DFT results

According to PET-MAD-S 1.6+D3(BJ) (machine-learned potential), In3Al5Sb7As [R3m] has a volume per atom of 30.1 Å³/atom.

According to PET-OMat-S (machine-learned potential), LiMgLa2Rh2Si4 [C222] has a volume per atom of 18.5 Å³/atom.

According to DFT (PBEsol), V5Se2S2 [C2/m] (+3.6% (001) biaxial strain) has a volume per atom of 15.1 Å³/atom.

At the PET-OMAD-S (machine-learned potential) level, HfTa4W5 [P4/mmm] shows a volume per atom of 16.8 Å³/atom.

According to DFT (r2SCAN), SrPb2As2 [P-3m1] has a volume per atom of 31.2 Å³/atom.

According to DFT (PBEsol), Fe2Ni [P-3m1] has a volume per atom of 11.1 Å³/atom.

According to DFT (PBEsol), ordered PbSe0.6Te0.4 [C2/m] (at 1.5 GPa) has a volume per atom of 29.5 Å³/atom.

At the DFT (PBEsol) level, Cu2CdO4 [I41/a] (+1.5% (001) biaxial strain) shows a volume per atom of 10.8 Å³/atom.

At the hybrid DFT (HSE06) level, SrPdBr6 [R-3m] (remark: doubtful: it relaxed to a cell whose proportions differ from the given one's by over 8%) shows a volume per atom of 38.4 Å³/atom.

At the optB88-vdW level, L10 AuCu [P4/mmm] shows a volume per atom of 15.1 Å³/atom. In experiments on it, the volume is 14.39 Å³/atom (diffraction).

According to r²SCAN+rVV10, urea (CH4N2O) [P-421m] (at 2 GPa) has a volume per atom of 7.9 Å³/atom. As measured, CH4N2O (P-421m) at ambient pressure has a volume of 9.12 Å³/atom (100 K, diffraction).

According to optB88-vdW, Al6N4PAs [P3m1] has a volume per atom of 14.0 Å³/atom.

According to DFT (r2SCAN), Ru2RhNi2Ga5 [R-3m] ([0001] axis strained uniaxially by -0.5%) has a volume per atom of 12.9 Å³/atom.

According to DFT (PBEsol), Pb2AlBiO6 [I4/m] has a volume per atom of 12.8 Å³/atom.

At the rev-vdW-DF2 level, A15 elemental tantalum shows a volume per atom of 18.4 Å³/atom. Measurements on Ta (P-421m) find a volume of 18.34 Å³/atom (diffraction).

According to DFT (r2SCAN), Ba2FeNi3P8 [P-4m2] has a volume per atom of 17.6 Å³/atom.

According to hybrid DFT (HSE06), ordered Hf0.75Ti0.25O2 [R-3m] (at 4 GPa) has a volume per atom of 10.1 Å³/atom.

According to MACE-MPA-0 (machine-learned potential), ZrNiGe [Pnma] ([010] axis strained uniaxially by -1%) has a volume per atom of 15.8 Å³/atom.

According to OFR2, L12 PdCu3 [Pm-3m] ([110] axis strained uniaxially by -0.75%) has a volume per atom of 12.2 Å³/atom. Measurements on unstrained PdCu3 (Pm-3m) find a volume of 12.56 Å³/atom (diffraction).

At the vdW-DF2 level, Sn2Sb2Te5 [P-3m1] shows a volume per atom of 37.8 Å³/atom.

At the SOGGA level, BaS6 [C2/c] shows a volume per atom of 24.9 Å³/atom.

According to hybrid DFT (HSE06), NaCaLuH6 [P-6] (+1.6% (11-20) biaxial strain) has a volume per atom of 11.2 Å³/atom.

At the PET-MAD-S 1.6 (machine-learned potential) level, CdSn4Se5 [I4/m] (at 3 GPa) shows a volume per atom of 25.2 Å³/atom.

At the SevenNet-0 (machine-learned potential) level, Ti2GeSiO8 [I-4] shows a volume per atom of 9.4 Å³/atom.

At the r²SCAN+SOC level, cation-ordered rocksalt trilithium niobate shows a volume per atom of 9.2 Å³/atom. Experiment gives Li3NbO4 (I-43m) a volume of 9.30 Å³/atom (295 K, diffraction).

According to DFT (PBEsol), Ti3TaAl2N2 [P-3m1] ([11-20] axis strained uniaxially by -0.5%) has a volume per atom of 13.0 Å³/atom.

According to DFT (PBEsol), Lu2Ir5B4 [Fmmm] has a volume per atom of 13.3 Å³/atom.

At the DFT (r2SCAN) level, Cd3Hg5Se4Te4 [R3m] shows a volume per atom of 32.4 Å³/atom.

At the DFT (r2SCAN) level, Ba2SnIn [Cm] ([100] axis strained uniaxially by -3%) shows a volume per atom of 46.5 Å³/atom.

According to MACE-MPA-0 (machine-learned potential), YbPdAs [P-62m] (at 6 GPa) has a volume per atom of 18.2 Å³/atom.

At the DFT (PBEsol) level, LaLuO3 (lanthanum lutetium oxide) [P3m1] (+1.6% (11-20) biaxial strain) shows a volume per atom of 14.5 Å³/atom.

According to Stillinger-Weber (force field), Hg4SSe2Te [R3m] (+1.5% (10-10) biaxial strain) has a volume per atom of 29.0 Å³/atom.